trigonal KRhTe2 (P-3m1, #164)
functional: rev-vdW-DF2
remark: without LO-TO splitting
highest zone-center phonon: 196 cm⁻¹

Cu2Si (P-62m)
functional: MACE-MPA-0 (machine-learned potential)
bulk modulus: 123 GPa

rhombohedral calcium titanate (R-3, #148)
functional: r²SCAN+D3(BJ)-ATM
volume: 12 Å³ per atom
measured: CaTiO3 (Pnma): volume = 11.17 Å³/atom (diffraction)

Rb2Li2ThO4 (C2/m)
functional: DSH
calculated smallest direct gap: 7.022 eV

TaW2Nb (Pm)
functional: DFT (r2SCAN)
density: 15.87 g/cm³
mean distance to the nearest neighbour: 2.764 Å
lattice constant a: 2.812 Å
lattice constant b: 4.540 Å
lattice constant c: 5.345 Å
β of the conventional cell: 100.4 °

orthorhombic TiMoAl2 (Imm2, #44)
functional: hybrid DFT (HSE06)
formation energy: -0.3 eV per atom

rhombohedral GaTlF6 (R-3, #148)
functional: DFT (r2SCAN)
formation energy: -2.4 eV per atom

rhombohedral Ba3Lu4O9 (R3, #146), +1.5% shear deformation between [1-100] and [0001]
functional: DFT-PBEsol
energy relative to the unstrained cell: 0.475 meV/atom
shear stress: 0.632 GPa

orthorhombic Eu2BiSb2 (Immm, #71)
functional: DFT (r2SCAN)
remark: without LO-TO splitting
highest zone-center phonon: 127 cm⁻¹

Ag2HgSnS3Se (Cm), -1% uniaxial strain along [010]
functional: r²SCAN+SOC
volume: 25 Å³ per atom

hexagonal WAl5 (P6322, #182)
functional: WC
density of states within about 0.4 eV of the Fermi level: 0.185 states/eV per atom

monoclinic Ag3BiSe4 (C2/m, #12)
functional: LAK
density of states within about 0.2 eV of the Fermi level: 0.374 states/eV per atom